First-principles data

formula, symmetry, case, method, remark, result, lab value
VPtGa, Cmcm, -3% uniaxial deformation along [010], DFT-HSE06, -, V/N 14.8 Å^3/atom, -
TaW3S7Te, P3m1, -, rev-vdW-DF2, -, V/N 19.1 Å^3/atom, -
Fe₃CoPtNi₇, Pmmm, "+1% (001) biaxial strain, out-of-plane dimension fixed", DFT-HSE06, -, magnetic moment 1.50 μ_B/atom, -
Pt₅CoAl₄, P4/mmm, -, DFT (LDA), -, mean density of states in a window of roughly ±0.2 eV centred on EF 0.732 states/eV per atom; spin polarisation of the electronic states near the Fermi level -45.16 %; largest local magnetic moment (spin contribution) 1.717 Bohr magnetons, -
In₄AlP₄Sb, Imm2, at 1 gigapascals, DFT-PBEsol, -, electron effective mass 0.06 mₑ, -
CaAlCl₆, Fm3̄m, -, r2SCAN+D4, doubtful: it includes the strain energy of another functional's geometry, E_form -1.73 eV per atom, -
thortveitite-type Mg2As2O7, C2/m, +2% uniaxial strain along [010], DFT-r2SCAN, -, onset energy of strong light absorption (abs. coeff. 10/μm) 5.438 eV; R at 589 nm 7.746 %; index of refraction at 589 nm 1.771; optical extinction coefficient at a wavelength of 589 nm 0.000; index of refraction at 193 nm 2.006; optical extinction coefficient at a wavelength of 193 nm 0.409, -
Zr3TaSi4C8, P1, -, WC, -, mean density of states in a window of roughly ±0.4 eV centred on EF 0.193 states/eV per atom, -
RuIn₂, P4/mmm, -, vdW-DF-cx, -, V/N 20.9 Å^3/atom, -
W3InO9, P6mm, -, DFT-PBEsol, -, V/N 14.0 Å^3/atom, -
Zr₂CoNi, Amm2, -1% uniaxial deformation along [001], DFT-r2SCAN, -, V/N 16.2 Å^3/atom, -
SnGeSe₂, P2₁/m, -, r2SCAN+rVV10, -, theoretical band gap Eg 0.79 eV, -
Tl₂VSCl₅, I4mm, ε_biax = +1% in the (001) plane, DFT-HSE06, -, strain component in the direction normal to (001) -1.219 %, -
Fe₆C₃N₂, R3̄m, constrained to the Al₆C₃N₂ lattice, vdW-DF-cx, -, magnetic moment 0.80 μ_B/atom, -
P, R3̄m, "uniaxial ε_[0001] = +2.4%, ε⊥ = 0", PBE0, -, theoretical band gap Eg 4.48 eV, "unstrained P (black phosphorus (orthorhombic), Cmce): band gap = 0.33 eV (4.4 K, scanning tunneling spectroscopy)"
Cu4In2Al2S6TeSe, P1, at 1 GPa, DFT-r2SCAN, -, harmonic average of the effective mass of holes over crystal directions 0.484 mₑ, -
In₃S₄, C2/m, -, revTPSS, doubtful: it includes the strain energy of another functional's geometry, energy per atom referenced to the Fd3̄m structure -15.15 meV/atom, -
FeBr₃, R3̄, -, DFT-HSE06, not the ground state, magnetic moment 1.25 μ_B/atom, -
Cd4Bi2O, I4/mmm, -, SevenNet-0 (machine-learned potential), doubtful: it relaxed to a cell whose proportions differ from the given one's by over 8%, V/N 24.6 Å^3/atom, -
PbN₃Cl, P2₁/m, -, DFT-PBEsol, -, wavenumber of the lowest-lying optical phonon at the Brillouin zone centre (negative if imaginary) 35.56 cm^-1; average electronic part of the relative permittivity 5.515; onset energy of strong light absorption (abs. coeff. 10/μm) 2.856 eV; R at 589 nm 22.34 %; index of refraction at 589 nm 2.793; optical extinction coefficient at a wavelength of 589 nm 0.000, -
La₄Cu₄As₃P, Imm2, at 6 gigapascals, AM05, -, mean density of states in a window of roughly ±0.4 eV centred on EF 0.612 states/eV per atom, -
LiY₂RuO₆, C2/m, -, SevenNet-l3i5 (machine-learned potential), -, wavenumber of the lowest-lying optical phonon at the Brillouin zone centre (negative if imaginary) -44.03 cm^-1, -
IrMn, P4/mmm, under +1.2% shear between [110] and [001], rVV10, doubtful: the result may have an error that comes from the set-up or the analysis, largest local magnetic moment (spin contribution) 2.181 Bohr magnetons, -
Cu2SiS2Te, Imm2, on the lattice of Cu2GeS2Te, DFT-PBEsol, -, harmonic average of the effective mass of holes over crystal directions 0.288 mₑ; Hill-averaged shear modulus GH 33.23 GPa; E_VRH 85.36 GPa; νH 0.284; longitudinal wave velocity of the polycrystalline aggregate 4.851 km/s, -